* GaIn<sub>3</sub>Te<sub>2</sub>Se<sub>2</sub> in P3m1, +1% biaxial strain in the (0001) plane: PBE+D3(BJ) V/N 31.5 A^3/atom
* SnSiO<sub>4</sub> in P2, -0.8% biaxial strain in the (100) plane: DFT (PBEsol) V/N 13.8 A^3/atom
* Ni<sub>5</sub>PtFe<sub>6</sub> in P4/mmm, +0.8% uniaxial strain along [110]: DFT (PBE) V/N 11.9 A^3/atom
* Nb<sub>2</sub>O<sub>2</sub>F<sub>3</sub> in C2/c, +3% biaxial strain in the (001) plane: DFT (PBE) V/N 13.5 A^3/atom [experiment: unstrained Nb2O2F3 (C2/c): volume 12.79 Å³/atom (296 K, diffraction)]
* TiMoN<sub>2</sub> in P-6m2: DFT (LDA) V/N 9.3 A^3/atom
* ZnHgSe<sub>2</sub> in P3m1, -0.8% biaxial strain in the (0001) plane: DFT (PBE) V/N 26.7 A^3/atom
* titanium in Im-3m: r2SCAN+rVV10 V/N 17.7 A^3/atom [experiment: volume 17.68 Å³/atom (298 K, diffraction)]
* thallium pyrovanadate in P-3m1: DFT (r2SCAN) V/N 18.3 A^3/atom [experiment: volume 18.17 Å³/atom (293 K, diffraction)]
* InSc<sub>3</sub>YN<sub>5</sub> in R3m: PET-OMat-S (machine-learned potential) V/N 12.5 A^3/atom
* AuSbSSe in Amm2, at 1 GPa: DFT (PBE) V/N 22.2 A^3/atom
* FePdLi<sub>2</sub>F<sub>7</sub> in Imma: PBE+U V/N 13.1 A^3/atom
* wurtzite CuCl in P63mc, -1.5% biaxial strain in the (0001) plane: GFN1-xTB (tight binding) V/N 20.6 A^3/atom [experiment: unstrained CuCl (P63mc): volume 21.25 Å³/atom (diffraction)]
* Ge<sub>2</sub>ZrTiO<sub>6</sub> in P4mm: MACE-MPA-0 (machine-learned potential) V/N 13.6 A^3/atom
* Zn6S5Te in Cm, +2% uniaxial strain along [100]: PET-OMAD-S (machine-learned potential) V/N 20.7 A^3/atom
* Nb<sub>3</sub>CN<sub>2</sub> in P-3m1, +1.2% biaxial strain in the (0001) plane: DFT (PBEsol) V/N 10.8 A^3/atom
* Ga<sub>3</sub>PAs<sub>2</sub> in P3m1, -1% uniaxial strain along [1-100]: DFT (PBEsol) V/N 21.6 A^3/atom
* GaAl2As3 in P3m1: DFT (LDA) V/N 22.5 A^3/atom
* MoWS<sub>4</sub> in P-6m2, -2.4% biaxial strain in the (0001) plane: vdW-DF V/N 19.0 A^3/atom
* NiPdGeSi in P2<sub>1</sub>/m: DFT (PBE) V/N 14.5 A^3/atom
* Cu<sub>2</sub>LiNaO<sub>2</sub> in Immm: DFT (PBE) (remark: doubtful: the cell isn't fully relaxed) V/N 14.2 A^3/atom
* SnGeS<sub>2</sub> in Pmn2<sub>1</sub>: rVV10 V/N 24.1 A^3/atom
* Mg<sub>2</sub>PdPt in C2/m: PET-OMAD-S (machine-learned potential) V/N 15.9 A^3/atom
* Ta3WC4 in R-3m: PET-MAD-S 1.6 (machine-learned potential) V/N 10.9 A^3/atom
* rutile (titanium dioxide), +1% uniaxial strain along [001]: Buckingham (force field) V/N 10.2 A^3/atom [experiment: unstrained TiO2 (P42/mnm): volume 10.41 Å³/atom (diffraction)]
* Fe2OSe in R-3m: vdW-DF (remark: not the ground state) V/N 14.2 A^3/atom
* CoY<sub>4</sub>O<sub>7</sub> in P-1: PBE+U V/N 13.4 A^3/atom
* NbTi<sub>2</sub>HfN<sub>4</sub> in P2/m, at 16 GPa: DFT (PBEsol) V/N 9.7 A^3/atom
* trigonal selenium, at 4.5 GPa: RPBE+D3 V/N 22.7 A^3/atom [experiment: Se (P3121) at ambient pressure: volume 26.10 Å³/atom (diffraction)]
* SnMg<sub>4</sub>SiO<sub>8</sub> in C2/m: SevenNet-0 (machine-learned potential) V/N 11.0 A^3/atom
* AlIn<sub>3</sub>O<sub>6</sub> in R3, -1.6% biaxial strain in the (0001) plane: SevenNet-l3i5 (machine-learned potential) V/N 11.7 A^3/atom
* In<sub>2</sub>GeSnO<sub>7</sub> in Cm: DFT (PBE) V/N 14.4 A^3/atom
* RuMn in Pm-3m: DFT (PBEsol) V/N 12.9 A^3/atom